{"compound": "monoclinic SrBiO3", "method": "HSEsol", "energy of formation [eV per atom]": -1.87}
{"compound": "Zr3Cu4Ge4", "space_group": "Immm", "method": "PBEsol", "density [g/cm³]": 8.03, "energy above competing phases [meV/atom]": 19, "states at Fermi level [per eV per atom]": 0.46}
{"compound": "Cs2KAsF6", "space_group": "Fm-3m", "method": "r2SCAN", "density [g/cm³]": 4.17, "energy above competing phases [meV/atom]": 40, "cohesive energy [eV/atom]": 3.73}
{"compound": "Li2SrSnTe4", "space_group": "I-42m", "method": "r2SCAN+rVV10", "net moment [μB per atom]": 0.00}
{"compound": "V3O5", "space_group": "P2/c", "method": "HSE06", "calculated least direct gap [eV]": 2.03, "density [g/cm³]": 4.73, "energy above competing phases [meV/atom]": -8, "experiment": "optical gap 0.62 eV (semiconducting low-temperature phase, single crystal, 296 K, direct-transition plot, approximate, reflectance), density 4.76 g/cm³ (Magnéli phase)"}
{"compound": "ferberite (FeWO4)", "space_group": "P2/c", "method": "HSE06", "calculated band gap [eV]": 2.36}
{"compound": "NaCl-type YS", "method": "r2SCAN", "shear modulus [GPa]": 48.3, "Young's modulus [GPa]": 125, "experiment": "shear modulus 48.88 GPa (single crystal, isotropic average of ultrasonic single-crystal elastic constants), Young's modulus 125.5 GPa (single crystal, isotropic average of ultrasonic single-crystal elastic constants)"}
{"compound": "Ag2SnSeS2", "space_group": "Cmc21", "method": "r2SCAN+rVV10", "bulk modulus [GPa]": 53}
{"compound": "ZrTi2Al", "space_group": "Amm2", "method": "r2SCAN", "bulk modulus [GPa]": 102}
{"compound": "LiGaSi", "space_group": "F-43m", "method": "r2SCAN", "shear modulus [GPa]": 56, "Young's modulus [GPa]": 130}
{"compound": "tuite (Ca3(PO4)2)", "method": "AFQMC on cohesion (against r2SCAN)", "correction by AFQMC to the cohesive energy [eV per atom]": -0.08}
{"compound": "Na2LiP", "space_group": "P63/mmc", "method": "HSE06", "calculated band gap [eV]": 1.58}
{"compound": "RaMn2Sb2", "space_group": "I4/mmm", "method": "HSE06", "calculated band gap [eV]": 0.96}
{"compound": "half-Heusler ScPdBi", "space_group": "F-43m", "method": "r2SCAN", "relative energy of the ZrBeSi-type form [meV per atom]": 273}
{"compound": "AgAuO2", "space_group": "P21/c", "method": "r2SCAN", "volume [Å³ per atom]": 14.5}
{"compound": "orthorhombic LaFeO3", "space_group": "Pnma", "method": "r2SCAN+U+rVV10", "net moment [μB per atom]": 0.00, "experiment": "saturation moment per atom 0.0088 μB (orthorhombic perovskite, single crystal, in a saturating field, weak ferromagnetic moment of canted antiferromagnet, bulk)"}
{"compound": "CuCd2InSe4", "space_group": "I-42m", "system": "(110) facet", "method": "r2SCAN+rVV10", "surface energy [J/m²]": 0.51}
{"compound": "MgGaAlS4", "space_group": "I-4", "method": "r2SCAN", "shear modulus [GPa]": 24, "Young's modulus [GPa]": 61}
{"compound": "Mg2V2O7", "space_group": "C2/c", "method": "r2SCAN", "net moment [μB per atom]": 0.00}
{"compound": "Ba5SiO4Cl6", "space_group": "C2/c", "method": "diffusion Monte Carlo on cohesion (with LDA's fixed nodes)", "cohesive energy by diffusion Monte Carlo [eV per atom]": 5.16}
{"compound": "TiPo", "space_group": "P63/mmc", "method": "r2SCAN", "density [g/cm³]": 8.14, "energy above competing phases [meV/atom]": 141, "cohesive energy [eV/atom]": 3.81, "states at Fermi level [per eV per atom]": 0.69}
{"compound": "HoMgNi2As2", "space_group": "P-3m1", "method": "r2SCAN", "shear modulus [GPa]": 49, "Young's modulus [GPa]": 128}
{"compound": "CaAg", "space_group": "Cmcm", "method": "r2SCAN", "density [g/cm³]": 4.58, "energy above competing phases [meV/atom]": -31, "cohesive energy [eV/atom]": 2.78, "states at Fermi level [per eV per atom]": 0.62}
{"compound": "Hf9W4As", "space_group": "P63/mmc", "method": "r2SCAN", "volume [Å³ per atom]": 20.2}